(111) MnIr$_3$ surface (space group Pm$\bar{3}$m), 4.4 Å thick by HSE06 → net spin moment 0.8 μB per atom
Ba$_6$S$_5$Te (space group C2/m), neutral S vacancy (site 3 of 3), supercell of 36 atoms by PBEsol (remark: doubtful: the moment doesn't fit the electron count, so bands are partly filled on this k-mesh) → cell spin magnetic moment 1.205 Bohr magnetons, maximum atom-resolved spin moment 0.037 Bohr magnetons
Cd$_5$ZnS$_6$ (space group R3) by HSE06 → calculated maximum gap around the Fermi energy 2.334 eV, calculated E$_{LUMO}$ − E$_{HOMO}$ 2.334 eV
CdInPSe, thin film exposing the (11$\bar{2}$0) face, film thickness ~8 Å, plane indexed on the ordered lattice, As replacing the outermost P atoms by HISS → ionization potential 6.1 eV
NpSi3 (space group P4/mmm), neutral Si vacancy (site 1 of 2), 32-atom cell by LDA → D(E) averaged from about 0.4 eV below to about 0.4 eV above E$_F$ 1.295 states/eV per atom, cell spin magnetic moment 0.000 Bohr magnetons, maximum atom-resolved spin moment 2.275 Bohr magnetons
(111) antifluorite Mg$_2$Ge surface (space group Fm$\bar{3}$m), 11.0 Å thick by r²SCAN → calculated E$_g$ 0.8 eV [measured: bulk Mg2Ge (antifluorite, Fm-3m): band gap = 0.54 eV (298 K)]
TlMnSbI$_6$ (space group P312), neutral interstitial Li atom, 27-atom cell, chemical potentials of the pure elements by HSE06 (remark: doubtful: it includes the strain energy of another functional's geometry) → ΔE$_f$ -0.5 eV
Co$_3$Zn (space group P$\bar{6}$m2), neutral Zn vacancy, supercell of 36 atoms by r²SCAN (remark: doubtful) → cell spin magnetic moment 47.73 Bohr magnetons
LaAg$_6$Al$_2$ (space group P4/mmm), neutral La vacancy, supercell of 36 atoms by SCAN → D(E) averaged from about 0.4 eV below to about 0.4 eV above E$_F$ 0.401 states/eV per atom
(001) Ag$_3$Te$_2$ surface (space group P$\bar{4}$2$_1$m), 10.2 Å thick by BEEF-vdW (remark: doubtful: it includes the strain energy of another functional's geometry) → γ$_{surf}$ 0.2 J m-2
SrNi$_3$Si$_2$ (space group P6$_3$/mmc), neutral Ni-on-Si antisite defect, supercell of 36 atoms by HSE06 → D(E) averaged from about 0.4 eV below to about 0.4 eV above E$_F$ 0.356 states/eV per atom
(100) NbMo$_4$ surface (space group I4/m), 3.5 Å thick by r²SCAN → γ$_{surf}$ 3.1 J m-2
RuCo$_4$Si$_5$ (space group P4/mmm) by r²SCAN → volume per atom 11 Å^3/atom
LiNbO3-type MgTiO$_3$ (space group R3c) by HSE06 → volume per atom 10 Å^3/atom [measured: MgTiO3 (R-3): volume = 10.25 Å³/atom (diffraction)]
Cs2SrGe2Se4 (space group C2/m) by PBEsol+D3(BJ) → electron band mass 0.30 m_0
Sc2Nb3Ge3 (space group Amm2) by rev-vdW-DF2 → D(E) averaged from about 0.4 eV below to about 0.4 eV above E$_F$ 0.545 states/eV per atom
(10$\bar{1}$0) Mg$_4$NiAu$_2$ surface (space group R$\bar{3}$m), 5.2 Å thick by vdW-DF-cx (remark: doubtful: it includes the strain energy of another functional's geometry) → γ$_{surf}$ 1.4 J m-2
Cs$_4$IrO$_4$ (space group C2/m) by PBEsol → formation energy per atom -1.2 eV/atom
Pt5In (space group Cmmm), (010) surface, 11.9 Å film by r²SCAN → γ$_{surf}$ 2.0 J m-2
(010) HgTl$_2$SnI$_4$ surface (space group C2/m), 11.6 Å thick by HSE06 → calculated smallest direct gap 2.417 eV
IrRhNiAl$_3$ (space group P3m1), neutral Ir vacancy, supercell of 36 atoms by SOGGA → D(E) averaged from about 0.4 eV below to about 0.4 eV above E$_F$ 0.449 states/eV per atom
CsLiCdTe$_2$ (space group I$\bar{4}$m2) by HSE06 → lattice parameter a 4.667 Å, unit-cell edge length c 15.88 Å, crystallographic density D$_x$ 4.874 g/cm^3, average distance from each atom to its closest neighbor 3.096 Å, minimum distance between any two atoms 2.863 Å
Hf3ZrCN3 (space group Pm-3m), As substituting for N, 1 in 12 by MS-B86bl → ΔE$_{sub}$ 4.6 eV
Ti$_2$ZnN MAX phase, substitutional Hf impurity at the Ti site, on 1 of 16 sublattice sites by HSE06 → D(E) averaged from about 0.4 eV below to about 0.4 eV above E$_F$ 0.341 states/eV per atom